First-principles data

formula; space group; method; cell volume per atom [Å³ per atom]; measured
ThCr2Si2-type ScCo2Si2; -; PBEsol; 13.2; -
Ba2TcSi7O18; P312; r2SCANh; 12.9; -
ordered Hg0.5Cd0.25Zn0.25S; Pmn21; r2SCAN+rVV10; 23.7; -
BaO2; Pnnm; r²SCAN; 18.1; BaO2 (I4/mmm): volume 16.52 Å³/atom (diffraction)